Simulation summary

Q: What does r²SCAN+rVV10 give for hafnium triselenide (P2_1/m, no. 11)?
A: The energy per unit area required to peel a layer from the bulk is 21.0 meV/Å².

Q: What does HSE06 give for neutral V_Se in Mg3CdSe4 (P-43m, no. 215) (Se-rich limit)?
A: The formation energy is 3.82 eV.

Task: estimate the PBEsol result for NbNiB3 (Cmcm).
Answer: formation enthalpy -0.58 eV/atom

Task: estimate the HSE06 result for Mg2GaSbO6 (R3, no. 146).
Answer: calculated VBM–CBM gap 4.43 eV

As measured, BP (F-43m) has a density of 2.97 g/cm³ (sphalerite, theoretical (X-ray) density) and a cohesive energy of 229 kcal/mol (four-coordinate structure).
Q: What does r²SCAN+rVV10 give for zincblende boron phosphide (F-43m, no. 216)?
A: The density is 2.98 g/cm^3 and the E_coh is 5.42 eV/atom.

Task: estimate the r2SCAN result for dilute-limit Rh incorporation in YHf3N4 (P6_3/mmc, no. 194).
Answer: dissolution energy of rhodium 0.94 eV, solution energy of Rh at the solubility limit 1.49 eV and change in crystal volume on incorporating a single rhodium impurity 0.4 Å^3

Q: What does r2SCAN give for the (101) surface plane of Sc2Ni3Ge4 (Cmce, no. 64)?
A: The adsorption energy of the undissociated CH4 molecule with the r²SCAN meta-GGA is -0.24 eV.

Q: What does r²SCAN+rVV10 give for SnTaSe2 (P-6m2, no. 187)?
A: The elastic shear modulus is 26 GPa and the modulus of elasticity is 70 GPa.

Task: estimate the r2SCAN result for Cr5S8 (C2/m, no. 12).
Answer: elastic shear modulus 45 GPa and modulus of elasticity 112 GPa

Q: What does r2SCAN give for H_i in HfTaC (Pnma, no. 62)?
A: The Eb of one added H atom is 0.71 eV, the ΔV_rel(H_i) is 1.4 Å^3 and the change in total magnetic moment of the cell on adding one H atom is 0.00 Bohr magnetons.

Task: estimate the HSE06 result for Cs2BiSb2 (Fmmm).
Answer: calculated VBM–CBM gap 0.44 eV

Experiment gives Li2CdGeS4 (Pmn21) a band gap of 3.05 eV (powder, diffuse reflectance) and a band gap of 3.1 eV (powder, diffuse reflectance).
Task: estimate the HSE06 result for wurtz-stannite Li2CdGeS4.
Answer: calculated smallest direct band-gap energy Eg,dir 3.46 eV and calculated Eg (with SOC) 3.44 eV